First-principles data

Crystal & Space group & System & Theory & Atomic volume [A^3/atom] & lab value \\
\hline
CoNi3In4 & Im-3m & - & HSE12 & 15.4 & - \\
Te & R-3 & at 1 GPa & WC & 32.7 & Te (P3221) at ambient pressure: volume = 33.77 Å³/atom (diffraction) \\
CuIrMg4 & I422 & at 10 GPa & r2SCAN+SOC & 16.1 & - \\
BiNbO4 & I41/a & - & PET-MAD-S 1.6 (machine-learned potential) & 13.3 & BiNbO4 (P-1): volume = 13.55 Å³/atom (diffraction) \\